* Li2ZnGeSe4 [Pc]: r²SCAN formation energy -0.91 eV per atom
* ZnAgGaTe3 [Cm]: r²SCAN (remark: without LO-TO splitting) highest zone-center phonon frequency 217 cm⁻¹
* HfAu4Ag [C2/m]: optB88-vdW (remark: doubtful: the cell's symmetry or starting geometry may have kept it from a lower structure) density of states within about 0.2 eV of the Fermi level 0.509 states/eV per atom
* LaAlSe2 [Pmn2_1]: PBEsol (remark: doubtful) mean electronic relative permittivity 14.22, long-wavelength refractive index (mean over directions) 3.771
* PuCl3 [P6_3/m], +3% (0001) biaxial strain: HSE06 largest spin moment on one atom 4.774 μB
* CoSi2 [I4/mcm], at 4.5 GPa: GFN1-xTB (tight binding) volume 12.7 Å³ per atom [experiment: CoSi2 (Fm-3m) at ambient pressure: volume 12.87 Å³/atom (diffraction)]
* Ba2ZrNbO6 [Fm-3m], at 6 GPa: r²SCAN electron-phonon coupling constant λ 0.178, electrons' mean free path at 300 K 15.80 nm
* Cs4TlI3Cl2 [P1]: HSE06 (remark: doubtful: it includes the strain energy of another functional's geometry) energy of mixing from Cs4TlCl5 and Cs4TlI5 in the I4 structure 12.15 meV/atom
* Ta2Nb2AsBi3 [Pmm2]: HSEsol density of states within about 0.2 eV of the Fermi level 0.202 states/eV per atom
* Pd3AuZn4 [P4/mmm]: PBEsol resistivity at 300 K 7.7 μΩ cm
* Sr2La2NaLiS2Se4 [Amm2]: MS0 hole mass (harmonic mean over directions) 1.131 m_e
* TaPtGa [F-43m], -2% strain applied along the [110] axis: r²SCAN energy relative to the unstrained cell 4.919 meV/atom, uniaxial stress, positive in tension -4.211 GPa
* MgLaAuP2 [P3m1]: HSE06 calculated band gap 0.85 eV
* antiperovskite Mn3PtN, constrained to the Mn3CuN lattice: r²SCAN density of states within about 0.2 eV of the Fermi level 0.423 states/eV per atom, spin polarisation near the Fermi level -26.20 %, largest spin moment on one atom 3.331 μB
* Ca3PCl3 perovskite: PBEsol shear modulus (Hill average) 28.85 GPa, Young's modulus (Hill average) 70.96 GPa, elastic constant C11 104.1 GPa, elastic constant C12 13.58 GPa, elastic constant C44 21.18 GPa
* NiGa2S4 [C2/m], -4.5% strain applied along the [010] axis: rVV10 volume 19.6 Å³ per atom